Calculated properties

formula & symmetry & system & method & result \\
\hline
Hf2Ti3Ge4 & P21/c, monoclinic & - & r²SCAN & average formation energy E_f for a vacancy set 2.20 eV \\
Be8Cd8Ge16BiP31 & P1, triclinic & pH: 7 & a Pourbaix diagram (r2SCAN, with tabulated energies of ions and oxides) & ΔG_pbx (pH 7, 1.23 V) 6.58 eV/atom; proportion of atoms other than O and H forming aqueous or gaseous species at 1.23 V and pH 7 78 %; V(O-containing solid products)/V(parent) at pH 7, E = 1.23 V 0.5 \\
Cu3VSe4 & P-43m & - & r2SCAN+rVV10 & magnetization M 0.00 μ_B/atom \\
Zn3BeS4 & R3m, rhombohedral & Sb-on-S substitution & r2SCAN, against HSE06's band edges & acceptor CTL w.r.t. VBM 1.71 eV; distance of the deepest charge transition level from the closer band edge 1.71 eV \\